Calculated properties

Te-I was studied in LAK, where its lattice parameter along the a axis equals 5.012 Å and its unit-cell parameter c equals 5.843 Å. Measurements on Te (P3121) find a = 4.456, c = 5.928 Å (293 K, selected value from a critical compilation).
Within RPBE, Reuss's bound, as under hydrostatic pressure, tetragonal ZrGeO4 (space group I4_1/a) is found to have a bulk elastic modulus of 178 GPa. Measurements on it find a bulk modulus of 238 GPa.
brownmillerite-type Ca2Fe2O5 was studied in r2SCAN, where its bulk elastic modulus equals 138 GPa.
Within vdW-DF-cx, face-centered cubic Pb is found to have a bulk elastic modulus of 47 GPa. As measured, it has a bulk modulus of 44 GPa (298 K).
TlBiS2 (space group R-3m) (on the r2SCAN+rVV10 structure) was studied in G0W0 from HSE06, where its computed direct band gap equals 0.99 eV. In the lab, it shows a band gap of 0.4 eV.
Heusler Rh2MnSn was studied in optB88-vdW, where its Rh spin magnetic moment ms equals 0.00 μ_B and its Mn spin magnetic moment ms equals 3.73 μ_B.
Within LAK, ilmenite NaBiO3 is found to have a volume of 14.4 Å^3/atom. In the lab, it shows a volume of 14.31 Å³/atom (diffraction).
Within revPBE, cubic RuSe2 (space group Pa-3) is found to have a volume of 18.2 Å^3/atom. Measurements on it find a volume of 17.42 Å³/atom (diffraction).